Simulation summary

## Mg14GaSn (Amm2), neutral Ga-on-Mg antisite (site 2 of 7), 32-atom cell, from the pure elements
PBEsol results
formation enthalpy: -0.15 eV

## MnGaGe (P4/nmm)
r2SCAN results
total magnetic moment per atom: 1.02 μ_B/atom
observed: saturation moment per atom 0.5533 μB (4.2 K, saturation magnetization)

## HfSb2 (P4/nmm)
r2SCAN results
remark: doubtful
density of states N(E) averaged over approximately E_F ± 0.4 eV: 0.332 states/eV per atom

## Ta2WSn (Ama2)
WC results
density of states N(E) averaged over approximately E_F ± 0.4 eV: 0.526 states/eV per atom
energy relative to the composition-weighted average of W3Sn and Ta3Sn in their Pm-3n forms: -77.88 meV per atom

## Ca2CoWO6 (Fm-3m)
WC results
volume: 11.7 Å³/atom
observed: Ca2CoWO6 (P21/c): volume 11.67 Å³/atom (diffraction)

## Hf3Zr2SSe9 (Cm), sheet, 1 layer
optB88-vdW results
electron affinity χ: 5.32 eV

## (100)-oriented V-phase Sc2AlSi2 surface, 19.6 Å thick
LDA results
density of states N(E) averaged over approximately E_F ± 0.2 eV: 0.467 states/eV per atom

## (10-10)-oriented Sc3RuRh2Ga3 surface (P-62m), 18.9 Å thick
r2SCAN+SOC results
work function φ: 3.88 eV

## Sc3Pt2Ag3 (P-62m)
SevenNet-l3i5 (machine-learned potential) results
stiffness matrix element C44: 30.04 GPa
Poisson's ratio (Voigt–Reuss–Hill average): 0.359
polycrystalline longitudinal sound velocity: 4.053 km/s
isotropic aggregate V_S: 1.899 km/s
Debye temperature derived from elastic moduli: 236.1 K

## Pb5SSe3Te (I4mm), neutral H interstitial (H_i), 30-site supercell, all Δμ = 0 relative to the elemental phases
PET-MAD-S 1.6 (machine-learned potential) results
formation enthalpy: 1.74 eV

## L21 FeCo2Ge
r2SCAN+rVV10 results
remark: doubtful
spin polarization around the Fermi energy: 18.41 %

## Sn2Zr3Se8 (C2/m), substitutional Li impurity at the Sn site (Li_Sn), 1 of 4 replaced
PBEsol results
lattice parameter a: 14.04 Å
unit-cell edge length b: 7.611 Å
unit-cell parameter c: 6.634 Å
⟨d⟩ from the doped site to its 6 NNs: 2.824 Å
ΔV_atom/V_atom: -2.814 %

## La4RhGa3 (Pmm2), neutral Rh vacancy (V_Rh), 32-site supercell
r2SCAN results
average outward movement of the atoms coordinating the defect site: 0.074 Å
largest host-atom relaxation distance: 0.200 Å

## SrPdSi3 (I4mm), (100) surface, 6.4 Å film
optPBE-vdW results
remark: doubtful
density of states N(E) averaged over approximately E_F ± 0.2 eV: 0.445 states/eV per atom

## ScTiNi4Al2 (P4/mmm), substitutional In impurity at the Al site (In_Al) (14-fold site), 1 of 8 replaced
LDA results
density of states N(E) averaged over approximately E_F ± 0.4 eV: 0.680 states/eV per atom

## PdIn2 (I4/mcm), neutral native Pd interstitial (Pd_i), in the indium-rich limit, using a cell of 24 atoms
MS1 results
remark: doubtful: it includes the strain energy of another functional's geometry
formation enthalpy: 1.66 eV

## Cu2HgGeSe2Te2 (Fmm2), (110) surface, 11.9 Å film
HSE12 results
remark: doubtful: it includes the strain energy of another functional's geometry
surface formation energy: 0.49 J m⁻²

## (11-20)-oriented Zr4GeC2As surface (P-6m2), 5.0 Å thick
HSE06 results
computed energy gap: 0.00 eV

## NbMoS3Se (Pm), sheet, N = 4 layers
HSE06+D3(BJ) results
remark: doubtful
work function φ: 6.09 eV

## LaYO3 (P3m1), neutral O vacancy (V_O) (3-fold site), 30-site supercell, all Δμ = 0 relative to the elemental phases
r2SCAN results
formation enthalpy: 6.84 eV

## K5AuO2Te (P4/mmm), substitutional Pb impurity at the Au site (Pb_Au), 1 of 4 replaced
r2SCAN results
lattice parameter a: 5.422 Å
unit-cell parameter c: 9.219 Å
⟨d⟩ from the doped site to its 2 NNs: 2.146 Å
ΔV_atom/V_atom: 1.387 %

## Nb5Te4 (I4/m), Pb substituting for Nb (12-fold site), 1 in 15
WC results
density of states N(E) averaged over approximately E_F ± 0.4 eV: 0.619 states/eV per atom

## La2CuSi (R3m), neutral native Si interstitial (Si_i), 32-site supercell
PBEsol results
density of states N(E) averaged over approximately E_F ± 0.4 eV: 0.665 states/eV per atom

## MnPd8 (I4/mmm)
SevenNet-0 (machine-learned potential) results
E_form: -0.09 eV per atom

## KCuH2 (I-42d), Mg substituting for Cu, 1 in 8
r2SCAN results
remark: doubtful: the moment doesn't fit the electron count, so bands are partly filled on this k-mesh
net spin magnetic moment per cell: 0.704 μ_B
maximum local spin moment: 0.026 μ_B

## (100)-oriented Pd7InSb2As2 surface (C2/m), 8.1 Å thick
r2SCAN results
density of states N(E) averaged over approximately E_F ± 0.2 eV: 0.366 states/eV per atom

## Ta2W4Mo (Cm)
EAM (force field) results
bulk modulus: 265 GPa

## Ge2SiC (Pm)
optB88-vdW results
density of states N(E) averaged over approximately E_F ± 0.4 eV: 0.073 states/eV per atom

## Ta5Mo (Cmmm)
r2SCAN+rVV10+SOC results
volume: 17.4 Å³/atom

## (010)-oriented Pt5Sn surface (Cmmm), 11.9 Å thick
HSE06 results
computed energy gap: 0.00 eV

## BaH5O3Br (P4/nmm), N substituting for O (1-fold site), 1 in 12
r2SCAN+D3(BJ) results
net spin magnetic moment per cell: 1 μ_B

## ordered YTe0.5S0.5 (P63/mmc), neutral S vacancy (V_S), 32-site supercell, all Δμ = 0 relative to the elemental phases
PET-OMat-S (machine-learned potential) results
formation enthalpy: 4.66 eV